Simulation summary

formula	space group	case	functional	result	measured
CuNi3O4	I4/mcm	-	r²SCAN, harmonic	minimum optical phonon frequency at q = 0 (r2SCAN, imaginary given as negative) 157 1/cm; r2SCAN maximum zone-center phonon frequency without the nonanalytic correction 541 1/cm; lowest wavenumber of the cell-doubling phonons calculated with r2SCAN (negative if imaginary) 114 1/cm; r2SCAN most negative phonon frequency (0 if no imaginary modes) 0 1/cm; maximum phonon frequency (r2SCAN) 547 1/cm; average phonon frequency (r2SCAN) 307 1/cm	-
YNb2N4	Cmcm	-	r²SCAN, harmonic	minimum optical phonon frequency at q = 0 (r2SCAN, imaginary given as negative) 78 1/cm; r2SCAN maximum zone-center phonon frequency without the nonanalytic correction 703 1/cm; lowest wavenumber of the cell-doubling phonons calculated with r2SCAN (negative if imaginary) 47 1/cm; r2SCAN most negative phonon frequency (0 if no imaginary modes) 0 1/cm; maximum phonon frequency (r2SCAN) 708 1/cm; average phonon frequency (r2SCAN) 359 1/cm	-
Sc₂Nb₂AlC₃	P6₃/mmc	element: Al	r²SCAN, harmonic	minimum optical phonon frequency at q = 0 (r2SCAN, imaginary given as negative) 42 1/cm; r2SCAN maximum zone-center phonon frequency without the nonanalytic correction 668 1/cm; lowest wavenumber of the cell-doubling phonons calculated with r2SCAN (negative if imaginary) 28 1/cm; r2SCAN most negative phonon frequency (0 if no imaginary modes) 0 1/cm; maximum phonon frequency (r2SCAN) 674 1/cm; average phonon frequency (r2SCAN) 352 1/cm	-
Sr3Nb4O8Te	P21/m	-	r²SCAN, harmonic	minimum optical phonon frequency at q = 0 (r2SCAN, imaginary given as negative) 31 1/cm; r2SCAN maximum zone-center phonon frequency without the nonanalytic correction 693 1/cm; lowest wavenumber of the cell-doubling phonons calculated with r2SCAN (negative if imaginary) 13 1/cm; r2SCAN most negative phonon frequency (0 if no imaginary modes) 0 1/cm; maximum phonon frequency (r2SCAN) 694 1/cm; average phonon frequency (r2SCAN) 328 1/cm	-
Ba₂HfZrO₆	Fm3̄m	-	r²SCAN, harmonic	minimum optical phonon frequency at q = 0 (r2SCAN, imaginary given as negative) 43 1/cm; r2SCAN maximum zone-center phonon frequency without the nonanalytic correction 808 1/cm; lowest wavenumber of the cell-doubling phonons calculated with r2SCAN (negative if imaginary) 82 1/cm; r2SCAN most negative phonon frequency (0 if no imaginary modes) 0 1/cm; maximum phonon frequency (r2SCAN) 808 1/cm; average phonon frequency (r2SCAN) 280 1/cm	-
Sr₂B₆O₁₁	P2/c	-	r²SCAN+rVV10, harmonic	minimum optical phonon frequency at q = 0 (r2SCAN, imaginary given as negative) 20 1/cm; r2SCAN maximum zone-center phonon frequency without the nonanalytic correction 1560 1/cm; lowest wavenumber of the cell-doubling phonons calculated with r2SCAN (negative if imaginary) 12 1/cm; r2SCAN most negative phonon frequency (0 if no imaginary modes) 0 1/cm; maximum phonon frequency (r2SCAN) 1599 1/cm; average phonon frequency (r2SCAN) 612 1/cm	-
Rb₄O	Cmmm	-	r²SCAN+rVV10, harmonic	minimum optical phonon frequency at q = 0 (r2SCAN, imaginary given as negative) 8 1/cm; r2SCAN maximum zone-center phonon frequency without the nonanalytic correction 250 1/cm; lowest wavenumber of the cell-doubling phonons calculated with r2SCAN (negative if imaginary) 5 1/cm; r2SCAN most negative phonon frequency (0 if no imaginary modes) 0 1/cm; maximum phonon frequency (r2SCAN) 250 1/cm; average phonon frequency (r2SCAN) 88 1/cm	-
Lu2O2(SO4)	C2/c	-	r²SCAN, harmonic	minimum optical phonon frequency at q = 0 (r2SCAN, imaginary given as negative) 72 1/cm; r2SCAN maximum zone-center phonon frequency without the nonanalytic correction 1187 1/cm; lowest wavenumber of the cell-doubling phonons calculated with r2SCAN (negative if imaginary) 44 1/cm; r2SCAN most negative phonon frequency (0 if no imaginary modes) 0 1/cm; maximum phonon frequency (r2SCAN) 1251 1/cm; average phonon frequency (r2SCAN) 441 1/cm	-
CaNb₂CN₂	P6₃/mmc	-	r²SCAN, harmonic	minimum optical phonon frequency at q = 0 (r2SCAN, imaginary given as negative) 71 1/cm; r2SCAN maximum zone-center phonon frequency without the nonanalytic correction 670 1/cm; lowest wavenumber of the cell-doubling phonons calculated with r2SCAN (negative if imaginary) 46 1/cm; r2SCAN most negative phonon frequency (0 if no imaginary modes) 0 1/cm; maximum phonon frequency (r2SCAN) 670 1/cm; average phonon frequency (r2SCAN) 364 1/cm	-
CuBe2BS4	I-42m	-	r²SCAN, harmonic	minimum optical phonon frequency at q = 0 (r2SCAN, imaginary given as negative) 145 1/cm; r2SCAN maximum zone-center phonon frequency without the nonanalytic correction 664 1/cm; lowest wavenumber of the cell-doubling phonons calculated with r2SCAN (negative if imaginary) 105 1/cm; r2SCAN most negative phonon frequency (0 if no imaginary modes) 0 1/cm; maximum phonon frequency (r2SCAN) 700 1/cm; average phonon frequency (r2SCAN) 376 1/cm	-
LaAuAl3	I4mm	element: Au	r²SCAN, harmonic	minimum optical phonon frequency at q = 0 (r2SCAN, imaginary given as negative) 83 1/cm; r2SCAN maximum zone-center phonon frequency without the nonanalytic correction 343 1/cm; lowest wavenumber of the cell-doubling phonons calculated with r2SCAN (negative if imaginary) 59 1/cm; r2SCAN most negative phonon frequency (0 if no imaginary modes) 0 1/cm; maximum phonon frequency (r2SCAN) 344 1/cm; average phonon frequency (r2SCAN) 191 1/cm	-
Rb₂WO₃(TeO₃)	P2₁3	-	r²SCAN, harmonic	minimum optical phonon frequency at q = 0 (r2SCAN, imaginary given as negative) 54 1/cm; r2SCAN maximum zone-center phonon frequency without the nonanalytic correction 922 1/cm; lowest wavenumber of the cell-doubling phonons calculated with r2SCAN (negative if imaginary) 42 1/cm; r2SCAN most negative phonon frequency (0 if no imaginary modes) 0 1/cm; maximum phonon frequency (r2SCAN) 925 1/cm; average phonon frequency (r2SCAN) 302 1/cm	-
Nb₁₉Ge₅	Pmmm	-	r²SCAN, harmonic	minimum optical phonon frequency at q = 0 (r2SCAN, imaginary given as negative) 55 1/cm; r2SCAN maximum zone-center phonon frequency without the nonanalytic correction 262 1/cm; lowest wavenumber of the cell-doubling phonons calculated with r2SCAN (negative if imaginary) 28 1/cm; r2SCAN most negative phonon frequency (0 if no imaginary modes) 0 1/cm; maximum phonon frequency (r2SCAN) 263 1/cm; average phonon frequency (r2SCAN) 159 1/cm	-
CaB₂C₁₄	Fmm2	-	r²SCAN, harmonic	minimum optical phonon frequency at q = 0 (r2SCAN, imaginary given as negative) 90 1/cm; r2SCAN maximum zone-center phonon frequency without the nonanalytic correction 1522 1/cm; lowest wavenumber of the cell-doubling phonons calculated with r2SCAN (negative if imaginary) 41 1/cm; r2SCAN most negative phonon frequency (0 if no imaginary modes) 0 1/cm; maximum phonon frequency (r2SCAN) 1553 1/cm; average phonon frequency (r2SCAN) 845 1/cm	-
chalcopyrite-type BeSiP₂	-	-	r²SCAN, harmonic	minimum optical phonon frequency at q = 0 (r2SCAN, imaginary given as negative) 198 1/cm; r2SCAN maximum zone-center phonon frequency without the nonanalytic correction 595 1/cm; lowest wavenumber of the cell-doubling phonons calculated with r2SCAN (negative if imaginary) 143 1/cm; r2SCAN most negative phonon frequency (0 if no imaginary modes) 0 1/cm; maximum phonon frequency (r2SCAN) 617 1/cm; average phonon frequency (r2SCAN) 382 1/cm	-
AcHO	Pnma	-	r²SCAN, harmonic	minimum optical phonon frequency at q = 0 (r2SCAN, imaginary given as negative) 62 1/cm; r2SCAN maximum zone-center phonon frequency without the nonanalytic correction 900 1/cm; lowest wavenumber of the cell-doubling phonons calculated with r2SCAN (negative if imaginary) 44 1/cm; r2SCAN most negative phonon frequency (0 if no imaginary modes) 0 1/cm; maximum phonon frequency (r2SCAN) 948 1/cm; average phonon frequency (r2SCAN) 386 1/cm	-
Hf₄NbTe₂	I4/mmm	-	r²SCAN+rVV10, harmonic	minimum optical phonon frequency at q = 0 (r2SCAN, imaginary given as negative) 43 1/cm; r2SCAN maximum zone-center phonon frequency without the nonanalytic correction 192 1/cm; lowest wavenumber of the cell-doubling phonons calculated with r2SCAN (negative if imaginary) -59 1/cm; r2SCAN most negative phonon frequency (0 if no imaginary modes) -59 1/cm; maximum phonon frequency (r2SCAN) 207 1/cm	-
MoTe₂	P3̄m1	-	r²SCAN+rVV10, harmonic	minimum optical phonon frequency at q = 0 (r2SCAN, imaginary given as negative) 20 1/cm; r2SCAN maximum zone-center phonon frequency without the nonanalytic correction 292 1/cm; lowest wavenumber of the cell-doubling phonons calculated with r2SCAN (negative if imaginary) -191 1/cm; wavenumber of the largest-magnitude imaginary phonon at the r2SCAN level including dispersion interactions (negative by convention, 0 if none) -191 1/cm; maximum phonon frequency (r2SCAN) 292 1/cm	MoTe2 (P63/mmc): highest zone-centre phonon = 290 cm⁻¹ (micro-Raman)
Ta₂WMo₃	P4mm	-	r²SCAN, harmonic	minimum optical phonon frequency at q = 0 (r2SCAN, imaginary given as negative) 87 1/cm; r2SCAN maximum zone-center phonon frequency without the nonanalytic correction 276 1/cm; lowest wavenumber of the cell-doubling phonons calculated with r2SCAN (negative if imaginary) 44 1/cm; r2SCAN most negative phonon frequency (0 if no imaginary modes) 0 1/cm; maximum phonon frequency (r2SCAN) 276 1/cm; average phonon frequency (r2SCAN) 182 1/cm	-
CsK₂Fe₈Te₈	Immm	-	r²SCAN, harmonic	minimum optical phonon frequency at q = 0 (r2SCAN, imaginary given as negative) 18 1/cm; r2SCAN maximum zone-center phonon frequency without the nonanalytic correction 241 1/cm; lowest wavenumber of the cell-doubling phonons calculated with r2SCAN (negative if imaginary) 8 1/cm; r2SCAN most negative phonon frequency (0 if no imaginary modes) 0 1/cm; maximum phonon frequency (r2SCAN) 242 1/cm; average phonon frequency (r2SCAN) 125 1/cm	-
Pd₆Ag₅Zn	P4/mmm	-	r²SCAN, harmonic	minimum optical phonon frequency at q = 0 (r2SCAN, imaginary given as negative) 37 1/cm; r2SCAN maximum zone-center phonon frequency without the nonanalytic correction 222 1/cm; lowest wavenumber of the cell-doubling phonons calculated with r2SCAN (negative if imaginary) 19 1/cm; r2SCAN most negative phonon frequency (0 if no imaginary modes) 0 1/cm; maximum phonon frequency (r2SCAN) 232 1/cm; average phonon frequency (r2SCAN) 131 1/cm	-
Li₄ZnGa₂	R3̄m	-	r²SCAN, harmonic	minimum optical phonon frequency at q = 0 (r2SCAN, imaginary given as negative) 93 1/cm; r2SCAN maximum zone-center phonon frequency without the nonanalytic correction 407 1/cm; lowest wavenumber of the cell-doubling phonons calculated with r2SCAN (negative if imaginary) 59 1/cm; r2SCAN most negative phonon frequency (0 if no imaginary modes) 0 1/cm; maximum phonon frequency (r2SCAN) 420 1/cm; average phonon frequency (r2SCAN) 235 1/cm	-
Sc₄Rh₃Ir	Im3̄m	-	r²SCAN, harmonic	minimum optical phonon frequency at q = 0 (r2SCAN, imaginary given as negative) 121 1/cm; r2SCAN maximum zone-center phonon frequency without the nonanalytic correction 273 1/cm; lowest wavenumber of the cell-doubling phonons calculated with r2SCAN (negative if imaginary) 84 1/cm; r2SCAN most negative phonon frequency (0 if no imaginary modes) 0 1/cm; maximum phonon frequency (r2SCAN) 345 1/cm; average phonon frequency (r2SCAN) 179 1/cm	-
Ru₂NbIn	Fm3̄m	-	r²SCAN+rVV10, harmonic	minimum optical phonon frequency at q = 0 (r2SCAN, imaginary given as negative) 172 1/cm; r2SCAN maximum zone-center phonon frequency without the nonanalytic correction 226 1/cm; lowest wavenumber of the cell-doubling phonons calculated with r2SCAN (negative if imaginary) 110 1/cm; r2SCAN most negative phonon frequency (0 if no imaginary modes) 0 1/cm; maximum phonon frequency (r2SCAN) 279 1/cm; average phonon frequency (r2SCAN) 179 1/cm	-